Simulation summary

r²SCAN gives Ca3Al2Si3O12 in Ia-3d a bulk over shear modulus of 1.57, a longitudinal sound speed of 9.36 km/s, a transverse sound speed of 5.49 km/s, a mean sound speed of 6.09 km/s, a Debye temperature of 831 K and a minimum lattice thermal conductivity of 2.4 W/(m K). Experiment gives it a longitudinal speed of sound of 9.31 km/s (grossular (garnet)), a transverse speed of sound of 5.43 km/s (grossular (garnet)), a mean speed of sound of 5.981 km/s (measured elastic constants) and a Debye temperature of 824 K (grossular garnet, 300 K).
r²SCAN gives IrB in P4/nmm a volume of 10.7 Å³/atom.
r²SCAN gives Ta5Sb in Cmmm a colour CIELAB (L*) of 79, a colour CIELAB (a*) of 1, a colour CIELAB (b*) of 6 and a colour CIELAB (C*) of 7.
r2SCAN+rVV10 predicts that Mg2RhBi2 in No. 141 has a density of 7.81 g/cm³.